DFT results

Formula, Symmetry, System, lab value, Method, Result
Zn3SeTe2, I-4m2, "+2.4% uniaxial strain along [001], other dimensions held", -, DFT (LDA), mh* (harmonic average over directions) 0.156 m_e
orthorhombic Sn₃GeO₈, "Immm, #71", applied [010]–[100] shear of +2.25%, -, HSE06@PBE, theoretical Eg^dir 2.424 eV
monoclinic Ge₃Si₃N₈, "Pm, #6", -, -, PBE+D3(BJ), mh* (harmonic average over directions) 1.196 m_e
NiCu2Al, F-43m, -, -, EAM (force field), lowest q = 0 optical phonon frequency ν_opt (minus sign if imaginary) 168.9 cm^-1
MgMnSe2, Cm, +1.5% biaxial strain in the (001) plane, -, PET-OMat-S+D3(BJ) (machine-learned potential), volume 25.5 A^3/atom
Ge2NPO, Cc, +3.6% biaxial strain in the (001) plane, -, DFT (PBEsol), volume 17.5 A^3/atom
Zn2SSe, R-3m, -, -, DFT (LDA), lowest q = 0 optical phonon frequency ν_opt (minus sign if imaginary) -48.71 cm^-1
rhombohedral NbNa₂AsO₆, "R32, #155", -, -, DFT (PBEsol), theoretical Eg^dir 1.949 eV
LaGa2, P6/mmm, -0.5% biaxial strain in the (0001) plane, unstrained LaGa2 (P6/mmm): volume 23.79 Å³/atom (diffraction), DFT (PBE), volume 24.0 A^3/atom
tetragonal CdP₂, "I4₁22, #98", applied [110]–[001] shear of +1.5%, "unstrained CdP2 (P43212): band gap 2.06 eV (single crystal, 300 K)", PBE0@PBE, theoretical band gap 1.94 eV
orthorhombic RuDySi, "Pnma, #62", -, -, DFT (PBE), theoretical band gap 0.00 eV
tetragonal NaAs, "P4/mmm, #123", -, -, PET-MAD-S 1.6 (machine-learned potential), lowest q = 0 optical phonon frequency ν_opt (minus sign if imaginary) 137.9 cm^-1